Compound, Symmetry, System, experimental value, Functional, Result
XA-type Fe2CoSi, -, -, "a = 5.64 Å (polycrystal, 295 K, powder X-ray diffraction)", DFT (r2SCAN), a-axis lattice constant 5.566 Å; density 7.655 g/cm^3; mean nearest-neighbour distance 2.410 Å; shortest center-to-vertex distance in the Fe coordination polyhedron 2.410 Å; distance from iron to the furthest atom in its first coordination sphere 2.410 Å
TiGeO4, Cmmm, -0.75% strain applied along the [001] axis, -, DFT (r2SCAN), a-axis lattice constant 6.407 Å; lattice parameter b 6.437 Å; lattice parameter c 2.880 Å; density 5.158 g/cm^3; mean nearest-neighbour distance 1.907 Å; shortest center-to-vertex distance in the O coordination polyhedron 1.890 Å
L10 AuCu, P4/mmm, -1% uniaxial strain along [110], "unstrained AuCu (tetra-auricupride, P4/mmm): density 15.03 g/cm³; unstrained AuCu (P4/mmm): a = 2.8, c = 3.67 Å (diffraction)", DFT (r2SCAN), a-axis lattice constant 2.823 Å; lattice parameter c 3.637 Å; density 14.92 g/cm^3; mean nearest-neighbour distance 2.693 Å; shortest center-to-vertex distance in the Au coordination polyhedron 2.693 Å; distance from gold to the furthest atom in its first coordination sphere 2.823 Å
Hf2ZrCN2, I4mm, -, -, DFT (r2SCAN), a-axis lattice constant 3.234 Å; lattice parameter c 13.83 Å; density 11.21 g/cm^3; mean nearest-neighbour distance 2.269 Å
ZnAs2, P-3m1, -, ZnAs2 (orthorhombic): density 5.08 g/cm³, DFT (r2SCAN), a-axis lattice constant 3.671 Å; lattice parameter c 4.860 Å; density 6.300 g/cm^3; mean nearest-neighbour distance 2.644 Å; mean separation ⟨d⟩ between zinc and its 6 closest neighbors 2.693 Å
BiSBr, P21/m, -1.6% biaxial strain parallel to (100), "unstrained BiSBr (Pnma): density 6.83 g/cm³ (298 K, X-ray)", HSE06+D3, a-axis lattice constant 6.333 Å; lattice parameter b 4.027 Å; lattice parameter c 7.258 Å; density 5.761 g/cm^3; mean nearest-neighbour distance 2.761 Å; shortest center-to-vertex distance in the S coordination polyhedron 2.631 Å
Ra2AsI, R-3m, -2% strain applied along the [11-20] axis, -, DFT (r2SCAN), a-axis lattice constant 4.974 Å; lattice parameter c 25.98 Å; density 5.926 g/cm^3; mean nearest-neighbour distance 3.469 Å; shortest center-to-vertex distance in the As coordination polyhedron 3.347 Å; distance from arsenic to the furthest atom in its first coordination sphere 3.373 Å
Au2AgIn2Sn, P-4m2, -2.25% biaxial strain parallel to (001), -, DFT (r2SCAN), a-axis lattice constant 4.538 Å; lattice parameter c 6.692 Å; density 10.24 g/cm^3; mean nearest-neighbour distance 2.818 Å; shortest center-to-vertex distance in the Sn coordination polyhedron 2.815 Å; distance from tin to the furthest atom in its first coordination sphere 2.815 Å
CuGa2AsTe2, I-4m2, -, -, hybrid DFT (HSE06), a-axis lattice constant 4.165 Å; lattice parameter c 17.97 Å; density 5.681 g/cm^3; mean nearest-neighbour distance 2.531 Å; mean separation ⟨d⟩ between copper and its 4 closest neighbors 2.567 Å
CsK2InCl6, R3, +2% biaxial strain parallel to (0001), -, DFT (r2SCAN), a-axis lattice constant 7.872 Å; lattice parameter c 19.59 Å; density 2.551 g/cm^3; mean nearest-neighbour distance 2.747 Å; shortest center-to-vertex distance in the K coordination polyhedron 3.094 Å; distance from potassium to the furthest atom in its first coordination sphere 3.364 Å
alpha-quartz SiO2, -, +1% strain applied along the [0001] axis, "unstrained SiO2 (α-quartz, P3121): a = 4.91, c = 5.41 Å, density 2.649 g/cm³ (293 K, X-ray density)", DFT (r2SCAN), a-axis lattice constant 4.915 Å; lattice parameter c 5.471 Å; density 2.615 g/cm^3; mean nearest-neighbour distance 1.613 Å; shortest center-to-vertex distance in the Si coordination polyhedron 1.613 Å; distance from silicon to the furthest atom in its first coordination sphere 1.617 Å
KICl2, C2/c, -, -, DFT (r2SCAN), a-axis lattice constant 14.25 Å; lattice parameter b 4.859 Å; lattice parameter c 9.024 Å; density 2.598 g/cm^3; mean nearest-neighbour distance 2.720 Å; lattice angle β of the conventional cell 104.2 degrees
LiThNSe, R-3m, -, -, DFT (r2SCAN), a-axis lattice constant 4.076 Å; lattice parameter c 31.92 Å; density 7.201 g/cm^3; mean nearest-neighbour distance 2.428 Å
Cl, P21/c, -, "Cl2 (solid, Cmce): density 2.03 g/cm³ (solid state)", r²SCAN+D3(BJ), a-axis lattice constant 3.883 Å; lattice parameter b 3.983 Å; density 2.156 g/cm^3; mean nearest-neighbour distance 2.014 Å; lattice angle β of the conventional cell 117.0 degrees; shortest center-to-vertex distance in the Cl coordination polyhedron 2.014 Å
BaB2GeO6, R-3, +1.5% uniaxial strain along [0001], -, DFT (r2SCAN), a-axis lattice constant 4.835 Å; lattice parameter c 17.52 Å; density 4.599 g/cm^3; mean nearest-neighbour distance 1.561 Å; shortest center-to-vertex distance in the B coordination polyhedron 1.376 Å; distance from boron to the furthest atom in its first coordination sphere 1.376 Å
K2CaCl4, C2/m, -, -, DFT (r2SCAN), a-axis lattice constant 13.37 Å; lattice parameter b 4.072 Å; lattice parameter c 8.493 Å; density 2.140 g/cm^3; mean nearest-neighbour distance 2.854 Å; lattice angle β of the conventional cell 119.2 degrees
Ag2GeS3, Imm2, -, "Ag2GeS3 (orthorhombic, Cmc21): density 4.82 g/cm³ (experimental)", DFT (r2SCAN), a-axis lattice constant 3.762 Å; lattice parameter b 11.74 Å; lattice parameter c 6.041 Å; density 4.784 g/cm^3; mean nearest-neighbour distance 2.325 Å; mean separation ⟨d⟩ between germanium and its 4 closest neighbors 2.269 Å
Y2SH4, R-3m, -, -, DFT (r2SCAN), a-axis lattice constant 3.718 Å; lattice parameter c 20.88 Å; density 4.263 g/cm^3; mean nearest-neighbour distance 2.273 Å
WMo2S5Te, P3m1, -, -, rVV10, a-axis lattice constant 3.277 Å; lattice parameter c 19.01 Å; density 6.232 g/cm^3; mean nearest-neighbour distance 2.478 Å
Sr2Ir2GaGe, P4mm, -, -, DFT (PBEsol), a-axis lattice constant 4.261 Å; lattice parameter c 7.491 Å; density 8.571 g/cm^3; mean nearest-neighbour distance 2.721 Å
CsMgAgS2, Cmme, -, -, hybrid DFT (HSE06), a-axis lattice constant 6.288 Å; lattice parameter b 14.37 Å; lattice parameter c 6.262 Å; density 3.864 g/cm^3; mean nearest-neighbour distance 2.638 Å; shortest center-to-vertex distance in the S coordination polyhedron 2.376 Å
Sn2Ge2SSe3, R3m, -, -, DFT (r2SCAN), a-axis lattice constant 4.018 Å; lattice parameter c 43.51 Å; density 5.338 g/cm^3; mean nearest-neighbour distance 2.704 Å; shortest center-to-vertex distance in the Sn coordination polyhedron 2.701 Å; distance from tin to the furthest atom in its first coordination sphere 3.335 Å
Sb2Se3, C2/m, -, "Sb2Se3 (orthorhombic, Pnma): density 5.8 g/cm³", r²SCAN+D3(BJ), a-axis lattice constant 6.973 Å; lattice parameter b 4.023 Å; lattice parameter c 9.941 Å; density 5.884 g/cm^3; mean nearest-neighbour distance 2.827 Å; mean separation ⟨d⟩ between antimony and its 6 closest neighbors 2.887 Å
Mo4S3SeTe4, P3m1, +1.6% biaxial strain parallel to (0001), -, r²SCAN+rVV10, a-axis lattice constant 3.415 Å; lattice parameter c 26.59 Å; density 6.611 g/cm^3; mean nearest-neighbour distance 2.590 Å; shortest center-to-vertex distance in the S coordination polyhedron 2.460 Å; distance from sulfur to the furthest atom in its first coordination sphere 2.467 Å